Computed values

CaCu5-type SrCu5 in P6/mmm, +4.5% biaxial strain in the (0001) plane
functional: AM05
volume: 16.2 Å³ per atom
lab value: unstrained SrCu5 (P6/mmm): volume 16.21 Å³/atom (diffraction)

cubic perovskite BiFeO₃
functional: PBEsol
density of states within about 0.2 eV of the Fermi level: 0.532 states/eV per atom
spin polarisation near the Fermi level: -63.18 %
largest spin moment on one atom: 2.409 μB
energy relative to the R3c structure: 79.68 meV/atom
lab value: BiFeO3 (R3c): ordered moment 3.9 μB (for Fe, give or take 0.2, including the spin that spreads onto neighbouring oxygen, at 5 K, by inelastic neutron scattering, on a single crystal)

MgMn2S4 in Fd-3m
functional: HSE03
remark: doubtful: the run may have ended in a false, metastable or unconverged electronic or spin state
largest spin moment on one atom: 2.120 μB

MoNbS₄ in P-6m2, on the lattice of MoReS4
functional: r2SCAN
density of states within about 0.2 eV of the Fermi level: 0.394 states/eV per atom

Pb₃Zn₂SeTe₄ in C2/m, +1.6% uniaxial strain along [100], other dimensions held
functional: r2SCAN
energy relative to the unstrained cell: 0.604 meV/atom
uniaxial stress, positive in tension: 0.373 GPa

Mg2GeSiO6 in Cc, +2.4% biaxial strain in the (010) plane
functional: WC
computed band gap: 3.14 eV

wurtzite CdS in P63mc
functional: SevenNet-0 (machine-learned potential)
remark: doubtful: it includes the strain energy of another functional's geometry
energy of formation: -0.63 eV per atom
lab value: formation enthalpy -34.5 kcal/mol (α, wurtzite, 298 K)

SrHgPBr in Pmm2, +1% uniaxial strain along [010]
functional: revPBE+D3(BJ)
computed smallest direct gap: 1.018 eV

YBiTa₂O₄S₄, nanosheet
functional: HSE06
remark: doubtful
ionization potential: 5.55 eV

CaPbZr2O6 in Pmm2, at 2.5 GPa
functional: PBE
remark: doubtful
mean electron mass: 0.88 electron masses

Nb2W2S5TeSe2 in Pm, +1.12% shear strain between [010] and [100]
functional: r2SCAN+D3(BJ)
mean distance to the nearest neighbour: 2.473 Å
shortest distance from S to its first shell of neighbours: 2.412 Å
longest distance from S to its first shell of neighbours: 2.448 Å

Mo3ReS4Se4 in P3m1, -0.75% biaxial strain in the (0001) plane
functional: vdW-DF2
net moment: 0.03 μB per atom

Hf₂ZrVO₈ in C2/m
functional: PBEsol
mean distance from the V site to its 8 nearest neighbours: 2.093 Å

ScGe₂SbTe₅ in P3m1
functional: rev-vdW-DF2
mean electron mass: 0.26 electron masses

Li₂Pt₅Zn₅ in Cmm2
functional: PET-MAD-S 1.6 (machine-learned potential)
lowest optical phonon at the zone centre (negative if imaginary): 37.40 cm⁻¹

Ru₃Ni₅Ge₂Si₂ in P3m1, -0.8% biaxial strain in the (0001) plane
functional: MACE-MPA-0 (machine-learned potential)
energy relative to the unstrained cell: 1.952 meV/atom
mean in-plane stress, positive in tension: -3.226 GPa

TiSiC₂ in P6₃mc, -3% uniaxial strain along [0001]
functional: PET-OMat-S (machine-learned potential)
energy relative to the unstrained cell: 9.990 meV/atom
uniaxial stress, positive in tension: -8.759 GPa

LaB2C2 in P4/mbm, +1% biaxial strain in the (001) plane
functional: PBE
strain normal to the (001) plane: -0.458 %

wurtzite GaP, +4.5% biaxial strain in the (11-20) plane
functional: PET-MAD-S 1.6 (machine-learned potential)
lowest optical phonon at the zone centre (negative if imaginary): 88.42 cm⁻¹

Sn3SiGe2N6 in C2/m
functional: LDA
remark: doubtful: it includes the strain energy of another functional's geometry
energy of formation: -0.18 eV per atom

Fe4PtNi3 in P4/mmm
functional: PBE
net moment: 1.60 μB per atom

ZnTlScO4 in R3m
functional: PBE
elastic constant C13: 83.91 GPa
elastic constant C33: 190.5 GPa
elastic constant C44: 42.09 GPa
Poisson's ratio (Hill average): 0.351
longitudinal speed of sound in a polycrystal: 5.335 km/s
transverse speed of sound in a polycrystal: 2.554 km/s

21R-SiC, +1.6% biaxial strain in the (0001) plane, other dimensions held
functional: Vashishta (force field)
energy relative to the unstrained cell: 8.465 meV/atom
mean in-plane stress, positive in tension: 7.777 GPa

NaH₆SO₆F in R3
functional: SevenNet-0 (machine-learned potential)
lowest optical phonon at the zone centre (negative if imaginary): 141.3 cm⁻¹

WAs in P63mc
functional: LDA
remark: doubtful: it includes the strain energy of another functional's geometry
energy of formation: 0.43 eV per atom

W₂AuAl₅ in P4/mmm
functional: PBEsol
remark: doubtful
density of states within about 0.2 eV of the Fermi level: 0.200 states/eV per atom

La₄Al₃FeO₁₂ in Im-3m, -1.2% biaxial strain in the (001) plane
functional: SevenNet-0 (machine-learned potential)
energy relative to the unstrained cell: 3.339 meV/atom
mean in-plane stress, positive in tension: -3.966 GPa

Bi2Ti2V2O11 in P1
functional: PBE+U
energy of formation: -2.60 eV per atom

GeSi₂ in P3m1, on the lattice of SnSi2
functional: r2SCAN
elastic constant C33: 112.8 GPa
elastic constant C44: 48.71 GPa
Poisson's ratio (Hill average): 0.023
longitudinal speed of sound in a polycrystal: 6.069 km/s
transverse speed of sound in a polycrystal: 4.241 km/s
elastic Debye temperature: 470.9 K

BAlN₂ in P-4m2, -1% biaxial strain in the (001) plane
functional: r2SCAN
remark: doubtful
hole mass (harmonic mean over directions): 0.714 m_e

Li₄MgGeO₄ in C2/m
functional: PBEsol
energy of formation: -1.72 eV per atom

MoCo₂ in Fd-3m, +2.4% biaxial strain in the (001) plane, other dimensions held
functional: EAM (force field)
energy relative to the unstrained cell: 17.66 meV/atom
mean in-plane stress, positive in tension: 8.696 GPa